Calculated properties

Task: estimate the DFT (PBE) result for CoB (cobalt monoboride) in Pnma, No. 62.
Answer: a 5.162 Å and lattice constant c 3.915 Å
When CoB (Pnma) is measured, a = 5.25, b = 3.042, c = 3.956 Å (powder X-ray diffraction, on the paper's own axes).

Q: What does DFT (PBE) give for Ce15B8N25 in R-3c?
A: The a is 14.138 Å and the lattice constant c is 20.891 Å.
Experimentally, it has a = 14.5, c = 21.155 Å (diffraction).

Task: estimate the RPBE result for pretulite (scandium(III) phosphate).
Answer: a 6.771 Å and lattice constant c 5.845 Å
In the lab, it shows a = 6.574, c = 5.791 Å (zircon).

Q: What does r2SCAN meta-GGA give for chalcopyrite copper indium selenide?
A: The a is 5.800 Å and the lattice constant c is 11.665 Å.
In the lab, it shows a = 5.78, c = 11.6 Å (chalcopyrite).

Q: What does BLYP give for 1:2 ordered perovskite barium magnesium tantalum oxide?
A: The a is 5.887 Å and the lattice constant c is 7.231 Å.
When Ba3MgTa2O9 (P-3m1) is measured, a = 5.774, c = 7.095 Å (hexagonal perovskite, ceramic, 298 K).

Q: What does BEEF-vdW give for TlInP<sub>2</sub>Se<sub>6</sub> in P-1, No. 2?
A: The a is 6.661 Å, the lattice constant b is 8.095 Å, the lattice constant c is 12.496 Å, the interaxial angle alpha is 101.86 degrees, the lattice angle β is 93.71 degrees and the interaxial angle gamma is 110.70 degrees.

Task: estimate the optB86b-vdW result for B4C in Cm.
Answer: a 8.776 Å, lattice constant b 5.606 Å, lattice constant c 5.053 Å and lattice angle β 118.78 degrees

Task: estimate the HSE06+D3 result for MgGa2S4 in C2/c.
Answer: a 12.550 Å, lattice constant b 22.360 Å, lattice constant c 6.341 Å and lattice angle β 108.76 degrees

Task: estimate the LAK result for rutile-type nickelous fluoride.
Answer: a 4.684 Å and lattice constant c 3.104 Å
Experiment gives it a = 4.65, c = 3.08 Å (rutile).

Q: What does vdW-DF2 give for rocksalt common salt in Fm-3m, No. 225?
A: The a is 5.676 Å.
As measured, it has a = 5.638 Å (rock salt).

Q: What does r2SCAN+D4 give for double hexagonal close-packed lanthanum metal?
A: The a is 3.762 Å and the lattice constant c is 11.971 Å.
In experiments on La (P63/mmc), a = 3.762 Å (α, hexagonal, 293 K).

Q: What does DFT (PBEsol) give for triclinic thallium antimony disulfide?
A: The a is 6.056 Å, the lattice constant b is 6.279 Å, the lattice constant c is 11.676 Å, the interaxial angle alpha is 102.53 degrees, the lattice angle β is 96.65 degrees and the interaxial angle gamma is 104.88 degrees.
Experiment gives it a = 6.123, b = 6.293, c = 11.838 Å (on the paper's own axes).

Q: What does PBE+U give for FeTe2O5Br in P21/c?
A: The a is 13.668 Å, the lattice constant b is 6.707 Å, the lattice constant c is 14.687 Å and the lattice angle β is 108.23 degrees.

Q: What does vdW-DF3-opt2 give for D022 vanadium trialuminide?
A: The a is 3.750 Å and the lattice constant c is 8.278 Å.
As measured, it has a = 3.78, c = 8.322 Å (tetragonal).

Task: estimate the PBE+D3 result for B3 beryllium monosulfide.
Answer: a 4.816 Å
Experimentally, it has a = 4.86 Å (sphalerite, powder).

Task: estimate the r2SCANh result for monoclinic zirconium(IV) oxide.
Answer: a 5.145 Å, lattice constant b 5.212 Å, lattice constant c 5.318 Å and lattice angle β 99.37 degrees
When ZrO2 (P21/c) is measured, a = 5.147, b = 5.204, c = 5.313 Å (X-ray powder diffraction, on the paper's own axes).